Simulation summary

crystal  symmetry  case  expt.  functional  ΔEf [eV atom⁻¹]
Zn8In8Al7BO32  Fmm2, #42  -  -  r²SCANh  -2.2
Sc7IrMo12O48  P1, #1  -  -  DFT (r2SCAN)  -2.5
CdGa7Al8Sb16  P1, #1  -  -  DFT-PBEsol  -0.1
CaV2O6  C2/m, #12  -  formation enthalpy = -2.682 eV/atom (298 K, Kubaschewski's thermochemical tables)  HSEsol  -2.7
rock-salt SrO  Fm-3m, #225  -  formation enthalpy = -141 kcal/mol (rock salt)  DFT (r2SCAN)  -3.0
CaMg3O4  Pm-3m, #221  -  -  r²SCAN+rVV10  -2.9
CsIn2Br3  Cmcm, #63  -  -  r²SCAN+rVV10  -1.1
Gd3Mo6SbO24  P1, #1  -  -  DFT (r2SCAN)  -2.5
InSbS3  Pnma  -  -  r²SCAN+rVV10  -0.6
CaCu9Ga2  I4_1/amd, #141  -  -  DFT (r2SCAN)  -0.1
CaLa12Ni6  Im-3, #204  -  -  r²SCAN+rVV10  -0.2
Sc5Al  Cmcm, #63  -  -  DFT (r2SCAN)  -0.2
fergusonite NdNbO4  -  -  -  hybrid DFT (HSE06)  -3.2
Ruddlesden–Popper Sr3Ti2O7  I4/mmm  -  -  hybrid DFT (HSE06)  -3.2
CsSnSe3  P-1, #2  -  -  r²SCAN+rVV10  -0.8
Sc8Al24(CN)N31  P1, #1  ISPIN = 1  -  DFT (r2SCAN)  -1.5